Calculated properties

| Compound | Space group | System | Theory | Remark | Result | expt. |
|---|---|---|---|---|---|---|
| chalcopyrite ZnGeP2(110) surface | I-42d | film 3.8 angstroms in thickness | PBE0@PBE | - | calculated smallest valence-to-conduction band gap at the same k-point 2.819 eV | bulk ZnGeP2 (chalcopyrite, I-42d): smallest direct gap 2.37 eV (298 K) |
| Ge2CSi7 | Cm | - | HSE06 hybrid DFT | doubtful: the step to a band edge, which was taken from another method's bands, may not hold here | calculated energy band gap 0.00 eV | - |
| Li4CuAg3S4 | I-42m | - | r2SCAN meta-GGA | - | ΔEf -0.79 eV/atom | - |
| TiSnS3Se | P3m1 | neutral Ti_{Sn} center, +1.6% biaxial (0001) strain, 24-atom supercell, elemental reference states | PBE+rVV10L | doubtful: it includes the strain energy of another functional's geometry | formation energy E_f -2.14 eV | - |
| rock-salt LiBr(001) surface | Fm-3m | film 13.8 angstroms in thickness | r2SCAN meta-GGA | - | calculated smallest valence-to-conduction band gap at the same k-point 5.772 eV | bulk LiBr (Fm-3m): band gap 7.6 eV |
| GeSb2Te4 | R3m | 2D sheet, number of layers: 1 | DFT-LDA | doubtful | ionization energy 4.70 eV | - |
| MnS | I-4m2 | Zn_{Mn} center, 1-in-16 replacement | DFT (PBE) | - | substitution energy -0.18 eV | - |
| Hf2ZrSe6 | C2/m | 2D sheet, number of layers: 1 | rev-vdW-DF2 | - | conduction band minimum below the vacuum level 5.23 eV | - |
| ordered In0.5Ga0.5ScO3 | R3 | - | MACE-MPA-0 (machine-learned potential) | - | elastic stiffness coefficient c44 66.60 GPa; ω_max(Γ) of the simulation cell 612.4 cm^-1; VRH Poisson's ratio 0.309; vL (polycrystal) 7.006 km s⁻¹; aggregate shear-wave velocity VS 3.684 km s⁻¹; ΘD (elastic) 539.1 K | - |
| monoclinic CoGe | - | - | DFT (PBE) | doubtful: it includes the strain energy of another functional's geometry | ΔEf -0.21 eV/atom | - |
| ordered Sn0.5Si0.5O2(100) surface | P21 | film 4.6 angstroms in thickness | PBE+D3(BJ) | - | conduction band minimum below the vacuum level 5.19 eV | - |
| Cr2MnO4 | Fd-3m | - | DFT (PBEsol) | not the ground state | volume 10.7 Å³ per atom | volume 10.72 Å³/atom (diffraction) |
| ordered SnS0.5Te0.5(11-20) surface | R-3m | film 4.3 angstroms in thickness | HSE06 hybrid DFT | - | calculated energy band gap 1.63 eV | - |
| Al2GaB3N3P3(10-10) surface | P31m | film 9.6 angstroms in thickness | PBE+D3(BJ) | - | ionization energy 5.25 eV | - |
| WP | I41md | - | SevenNet-l3i5 (machine-learned potential) | - | ΔEf -0.44 eV/atom | - |
| wurtzite SiC | - | N_{C} center, 1-in-18 replacement | SevenNet-0 (machine-learned potential) | - | substitution energy -1.56 eV | - |
| Mg2SnGeO6 | R3 | neutral Sn-on-Ge antisite, 40-atom cell, from the pure elements | PET-OMat-S (machine-learned potential) | - | formation energy E_f 0.32 eV | - |
| ordered Sc0.5In0.5N(10-10) surface | R-3m | film 3.7 angstroms in thickness | DFT (PBEsol) | - | E_surf 1.77 J m⁻² | - |
| Mg2CdCl6 | P-31m | - | PBEsol+D3(BJ) | - | bulk modulus 26 GPa | - |
| CoCu(11-20) surface | P-6m2 | film 7.5 angstroms in thickness | DFT (PBEsol) | - | magnetization M 0.83 μ_B/atom | - |
| WSSe | Cm | 2D sheet, 3-layer slab | r²SCAN+D3(BJ) | doubtful | conduction band minimum below the vacuum level 3.98 eV | - |
| Si5C3 | Pm | As_{Si} center (site 4 of 5), 1-in-20 replacement | PET-OMat-S (machine-learned potential) | - | substitution energy 0.72 eV | - |
| Zn3CdHg2S6 | P1 | - | PET-OMat-S (machine-learned potential) | - | polycrystalline shear modulus in the Voigt-Reuss-Hill approximation 22.83 GPa; Hill Young's modulus EH 60.59 GPa; ω_max(Γ) of the simulation cell 304.2 cm^-1; energy relative to the composition-weighted average of ZnHgS2 and ZnCdS2 in their Cm forms -0.203 meV atom⁻¹; VRH Poisson's ratio 0.327; vL (polycrystal) 4.066 km s⁻¹ | - |
| ordered SnS0.5Se1.5 | Pc | - | PET-OMat-S+D3(BJ) (machine-learned potential) | without LO-TO splitting | ω_max(Γ) 288 cm^-1 | - |
| ScInAlN3 | P3m1 | at a (0001) biaxial strain of -1.5% | r2SCAN meta-GGA | - | calculated largest energy gap near the Fermi level 2.042 eV; calculated energy separation between the highest filled and lowest empty states 2.042 eV | - |
| ScGa2AlO6 | R3 | - | PBE+rVV10L | doubtful: it includes the strain energy of another functional's geometry | energy relative to the composition-weighted average of Ga3AlO6 and Sc3AlO6 in their R3 forms 13.34 meV atom⁻¹ | - |
| Sc3AlN4 | C2/m | - | r2SCAN meta-GGA | - | hole conductivity effective mass (directional harmonic mean) 0.387 m₀ | - |
| diamond cubic Si | Fd-3m | (111) surface, 15.7 Å film, hydrogen-capped | DFT-LDA | - | ionization energy 4.83 eV | - |
| antifluorite K2S(111) surface | - | film 4.3 angstroms in thickness | DFT (PBEsol) | doubtful: it includes the strain energy of another functional's geometry | E_surf 0.20 J m⁻² | - |
| ordered Mg0.5Zn0.5S0.5Se0.5 | P3m1 | - | DFT-LDA | - | calculated smallest valence-to-conduction band gap at the same k-point 1.354 eV | - |
| C3Si | P3m1 | In_{Si} center, 1-in-9 replacement | r2SCAN meta-GGA | - | cell parameter a 2.839 Å; unit cell dimension c 4.789 Å; ⟨d⟩ from the doped site to its 4 NNs 2.035 Å; ΔV_atom/V_atom 3.083 % | - |
| Sc2InAl2N5 | C2/m | (100) surface, 13.2 Å film | SevenNet-l3i5 (machine-learned potential) | - | E_surf 2.11 J m⁻² | - |